At the HSE06 hybrid DFT level, tetragonal SrPdP (I4₁md, no. 109) (-1% uniaxial strain along [100]) shows a cell volume per atom of 22 Å3/atom. At the r2SCAN meta-GGA level, hexagonal YTeF (P6̄m2, no. 187) shows a cell volume per atom of 21 Å3/atom. At the PET-OMAD-S (machine-learned potential) level, Ti4Pt4Si3Ge (P-43m) shows a cell volume per atom of 17 Å3/atom. According to DFT-LDA, monoclinic Pb₄SSeTe₂ (Pm, no. 6) has a cell volume per atom of 30 Å3/atom. According to HSE06 hybrid DFT, rhombohedral Cr₃MoRu₂ (R3̄m, no. 166) has a cell volume per atom of 13 Å3/atom. According to DFT (PBEsol), wolframite InTaO₄ (P2/c, no. 13) (-0.5% biaxial strain in the (001) plane) has a cell volume per atom of 12 Å3/atom. In experiments on unstrained InTaO4 (P2/c), the volume is 11.98 Å³/atom (diffraction). According to DFT (PBEsol), hexagonal TaNbCN (P6₃mc, no. 186) has a cell volume per atom of 11 Å3/atom. According to DFT (PBEsol), trigonal Al₆AsN₅ (P31m, no. 157) has a cell volume per atom of 12 Å3/atom. According to r2SCAN meta-GGA, Ta4CuPtAl4 (Amm2) has a cell volume per atom of 16 Å3/atom. According to DFT-LDA, hexagonal NaBC (P6₃/mmc, no. 194) (+3% biaxial strain in the (0001) plane) has a cell volume per atom of 10 Å3/atom. At the PET-OMat-S (machine-learned potential) level, rhombohedral CaCoCu₂ (R3m, no. 160) shows a cell volume per atom of 18 Å3/atom. According to AM05, D019 TiAl₃ has a cell volume per atom of 15 Å3/atom.